- orthorhombic O5Ta2 (Pbam), neutral O vacancy (VO) (site 1 of 3), 28-atom cell, O-rich: LAK (remark: doubtful: it includes the strain energy of another functional's geometry) defect formation energy 6.19 eV
- orthorhombic Mo5Ti4 (Fmmm): r2SCAN volume 16.0 Å³ per atom
- A15 AlV3: PBEsol+DMFT largest lasting moment of a d shell in the paramagnet 0.475 μB, largest instantaneous moment of a d shell 1.951 μB
- orthorhombic CdO2Rb2 (001) surface (Pbcn), 6.3 Å film: SG4 electron affinity 1.04 eV
- rhombohedral Ag3NO3Se (R3c), Ge atom occupying a Se lattice site (GeSe), 1 in 4: rev-vdW-DF2 (remark: doubtful: it includes the strain energy of another functional's geometry) substitution energy -1.73 eV
- monoclinic Se2V (C2/m): r²SCAN+D3(BJ) computed band gap 0.00 eV
- TaW2Mo (Imm2): MACE-MPA-0 (machine-learned potential) shear modulus (Hill average) 127.0 GPa, Young's modulus (Hill average) 337.5 GPa, Poisson's ratio (Hill average) 0.329, longitudinal speed of sound in a polycrystal 5.525 km/s, transverse speed of sound in a polycrystal 2.790 km/s, elastic Debye temperature 366.5 K
- monoclinic AlAs2Ga3N2 (Cm): HSE06 density of states within about 0.2 eV of the Fermi level 0.083 states/eV per atom
- VRu3Te6 (R-3): HSE06 density of states within about 0.4 eV of the Fermi level 0.277 states/eV per atom
- ScF3 (R-3c), neutral Sc vacancy, 32-atom cell: PBEsol mean outward shift of the defect site's first shell of neighbours -0.151 Å, largest shift of a host atom 2.077 Å
- tetragonal Ir3Zn (100) surface (I4/mmm), 3.8 Å film: r²SCAN+D3(BJ) density of states within about 0.2 eV of the Fermi level 0.858 states/eV per atom
- NiO2Pt, (11-20) surface slab, about 7 Å thick (on the ordered crystal's own axes), with Cr for the outermost Ni: r2SCAN density of states within about 0.2 eV of the Fermi level 0.379 states/eV per atom, spin polarisation near the Fermi level 59.60 %
- monoclinic NbS3SeW (P2_1/m), ultrathin sheet, 2 layers: MS1 computed band gap 0.00 eV
- monoclinic Ag2Pt4SSe5 (Cm): r2SCAN density 9.590 g/cm³, mean distance to the nearest neighbour 2.480 Å, lattice constant a 12.68 Å, lattice constant b 7.399 Å, lattice constant c 5.252 Å, β of the conventional cell 91.18 °
- orthorhombic AsNiPt5 (Pmmm), Zn atom occupying an As lattice site (ZnAs), 1 in 4: r2SCAN density of states within about 0.4 eV of the Fermi level 0.723 states/eV per atom, net spin moment of the cell 0.000 μB, largest spin moment on one atom 1.316 μB
- monoclinic AlAu3In (010) surface (P2_1/m), 8.5 Å film: LDA (remark: doubtful: it includes the strain energy of another functional's geometry) surface energy 1.20 J/m²
- trigonal O2SrZn (P3_121), neutral Sr vacancy (VSr), 36-atom cell, from the pure elements: HSE06 (remark: doubtful: it includes the strain energy of another functional's geometry) defect formation energy 8.96 eV
- orthorhombic PtSi (Pnma): MACE-MPA-0 (machine-learned potential) volume 15.2 Å³ per atom [experiment: volume = 14.95 Å³/atom (diffraction)]
- purple plague (Al2Au): TASK (remark: doubtful) density of states within about 0.4 eV of the Fermi level 0.300 states/eV per atom
- HfZrS2Te2 (P2/m): r²SCAN+D3(BJ)-ATM volume 27.1 Å³ per atom
- monoclinic Ag2Al3AuLa12Zn6 (C2/m): PBEsol volume 25.8 Å³ per atom
- CdHg3Te4 (R3m), (11-20) surface, 11.5 Å film: HISS computed band gap 1.43 eV
- tetragonal Ga3S4 (I4_1/amd): PBEsol density of states within about 0.4 eV of the Fermi level 0.265 states/eV per atom
- trigonal La2Pt6Zn (P-3m1): vdW-DF-cx (remark: doubtful: it includes the strain energy of another functional's geometry) energy of formation -0.86 eV per atom